First-principles data

wurtzite InN (P63mc)
functional: DFT-r2SCAN
unit-cell parameter a: 3.551 Å
c: 5.728 Å
experimental value: a = 3.538, c = 5.703 Å (wurtzite)